Simulation summary

AlB2-type molybdenum diboride | DFT (r2SCAN) | volume per atom: 8.8 Å^3/atom; vs expt.: volume 8.27 Å³/atom (diffraction)
zinc-blende AlP [F-43m] | DFT (r2SCAN) | volume per atom: 20.6 Å^3/atom
tetragonal BaNi2PAs [P4mm], AFM stacking of FM (110) layers | DFT-PBE | volume per atom: 19.4 Å^3/atom
orthorhombic V2TaNbO8 [Imm2], uniaxial strain ε = -0.8% along [010] | DFT-PBE | volume per atom: 11.1 Å^3/atom
α-zirconium monosilicide, -0.75% equibiaxial strain in (010) | PET-OMAD-S (machine-learned potential) | volume per atom: 17.1 Å^3/atom; vs expt.: unstrained ZrSi (Pnma): volume 17.41 Å³/atom (diffraction)
LiGaAsCl [I212121], -1% biaxial strain in the (010) plane | DFT-PBEsol | volume per atom: 21.9 Å^3/atom
Sn3GeO8 [Cmmm] | rigid-ion Morse (force field) | volume per atom: 11.3 Å^3/atom
cubic Ti4Al3Ru [Im-3m] | PET-OMat-S (machine-learned potential) | volume per atom: 15.8 Å^3/atom
rhombohedral Co4GeSi3 [R3], at 4 gigapascals | GFN1-xTB (tight binding) | volume per atom: 11.4 Å^3/atom
Hf3TiN4 [Pm-3m], +3% biaxial strain in the (001) plane | DFT-PBE | volume per atom: 11.9 Å^3/atom
rhombohedral RbMg2BO3F2 [R32] | DFT-PBE | volume per atom: 17.9 Å^3/atom
Hg3SeTe2 [C222] | Stillinger-Weber (force field) | volume per atom: 29.6 Å^3/atom
monoclinic Ga5P4As [Cm] | GFN1-xTB (tight binding) | volume per atom: 22.8 Å^3/atom
Sr2TaO2S2 [Imm2] | vdW-DF-C09 | volume per atom: 19.3 Å^3/atom
Al5InGa2Sb2As6 [Pm], +1% uniaxial strain along [010] | MACE-MPA-0 (machine-learned potential) | volume per atom: 25.7 Å^3/atom
rhombohedral Ag5AsBr2 [R-3m], at 0.5 gigapascals | PET-OMAD-S (machine-learned potential) | volume per atom: 21.8 Å^3/atom
rhombohedral MgPbCSe [R3m] | DFT-PBEsol | volume per atom: 22.7 Å^3/atom
rhombohedral GdO (gadolinium(II) oxide) [R3m] | MACE-MPA-0 (machine-learned potential) | volume per atom: 19.3 Å^3/atom
trigonal PbAl2GeO6 [P-3m1] | PBE+D3(BJ) | volume per atom: 11.8 Å^3/atom
orthorhombic AgKTa2S6 [Cmmm] | DFT (r2SCAN) | volume per atom: 21.2 Å^3/atom
cubic YB6 (yttrium hexaboride) [Pm-3m], +2.25% equibiaxial strain in (111) | DFT (LDA) | volume per atom: 9.6 Å^3/atom
ZnSe (zinc monoselenide) | DFT-PBE | volume per atom: 23.7 Å^3/atom; vs expt.: volume 22.76 Å³/atom (diffraction)
B11 TiAu [P4/nmm] | DFT-PBEsol | volume per atom: 16.4 Å^3/atom; vs expt.: TiAu (Pm-3m): volume 17.23 Å³/atom (diffraction)
orthorhombic NbWMo2S8 [Pmm2], uniaxial strain ε = -2% along [100] | GFN1-xTB (tight binding) | volume per atom: 16.9 Å^3/atom
monoclinic InAl3N4 [C2/m] | DFT-PBEsol | volume per atom: 11.1 Å^3/atom
orthorhombic TaTiN2 [Imm2], +1% equibiaxial strain in (010) | DFT-PBE | volume per atom: 10.6 Å^3/atom
trigonal MoRhNi2 [P3m1] | SevenNet-0 (machine-learned potential) | volume per atom: 13.2 Å^3/atom
trigonal CaAgGaSb2 [P3m1] | SevenNet-0 (machine-learned potential) | volume per atom: 27.8 Å^3/atom
orthorhombic HfTiSe4 [Cmmm], uniaxial strain ε = +3% along [100] | PET-MAD-S 1.6 (machine-learned potential) | volume per atom: 24.7 Å^3/atom
NiGa4 [I4/mmm] | PET-OMat-S (machine-learned potential) | volume per atom: 17.4 Å^3/atom
InAlSb2 [P-4m2] | PET-MAD-S 1.6 (machine-learned potential) | volume per atom: 32.1 Å^3/atom
InGaTe2 [P63mc] | PET-OMAD-S+D3(BJ) (machine-learned potential) | volume per atom: 30.3 Å^3/atom